Simulation summary

| crystal | symmetry | system | experiment | method | volume [Å^3/atom] |
|---|---|---|---|---|---|
| La4Si2Bi | I4/mmm | - | - | r²SCAN | 35 |
| Cs2BaCaCl6 | Fm-3m | - | - | HSE | 37 |
| B3 H1 O5 | No. 4 | - | - | GGA-PBE | 7 |
| ThCuGa | P63mc | - | - | r²SCAN | 21 |
| Ca2CoNi2Al | Cmcm | - | - | GGA-PBE | 17 |
| LaPtAs | P63/mmc | - | - | r2SCANh | 22 |
| F2 Li1 O2 V1 | No. 4 | - | - | r2SCAN+U | 10 |
| TlMgBr3 | R-3 | - | - | r2SCAN+rVV10 | 32 |
| As1 K1 S1 U1 | No. 129 | - | - | r²SCAN | 35 |
| Fe4 Li1 P1 | No. 97 | - | - | r²SCAN | 11 |
| CuNb2S4 | Pnnm | - | - | r2SCAN+rVV10 | 17 |
| As3 Hg1 Si5 Tl1 | No. 156 | - | - | r2SCAN+rVV10 | 25 |
| Be4 Co1 Cu1 | No. 216 | - | - | r²SCAN | 9 |
| Li2BaO2 | P-3m1 | - | - | r²SCAN | 14 |
| Li2BaS2 | I4/mmm | no spin | - | GGA-PBE | 20 |
| B6 Ce1 Ta2 | No. 71 | - | - | GGA-PBE | 11 |
| Ag2 Ca1 Fe2 S5 | No. 36 | - | - | r²SCAN | 22 |
| Ag1 F9 Ta1 | No. 1 | - | - | r2SCAN+rVV10 | 13 |
| Au3 I1 P2 Sr2 | No. 166 | - | - | GGA-PBE | 27 |
| Ag3 Cl6 Cs2 Li1 | No. 5 | - | - | r2SCAN+rVV10 | 28 |
| FeTaCl8 | Cmcm | - | - | r2SCAN+U+rVV10 | 27 |
| Cl3 La2 P1 | No. 224 | - | - | r2SCAN+rVV10 | 27 |
| C1 Eu1 N2 | No. 140 | - | - | r2SCAN+rVV10 | 13 |
| F6 Mg1 V2 | No. 1 | - | - | r2SCAN+U | 12 |
| Cu1 F7 Sb1 | No. 74 | - | - | r²SCAN | 16 |
| B6 Ni22 Zn1 | No. 225 | - | - | GGA-PBEsol | 9 |
| CaMn3C4 | P-43m | - | - | r²SCAN | 13 |
| Br3 Y2 | No. 12 | - | - | r2SCAN+D4 | 30 |
| Hf1 Ir3 | No. 194 | - | Hf1 Ir3 (Pm-3m): volume 15.13 Å³/atom (diffraction) | r²SCAN | 15 |
| Fe2 Li1 Na1 S4 | No. 4 | - | - | r²SCAN | 21 |
| Fe2 Ga11 Lu2 | No. 139 | - | - | r²SCAN | 17 |
| Hf2MoRe3 | Ama2 | - | - | r²SCAN | 17 |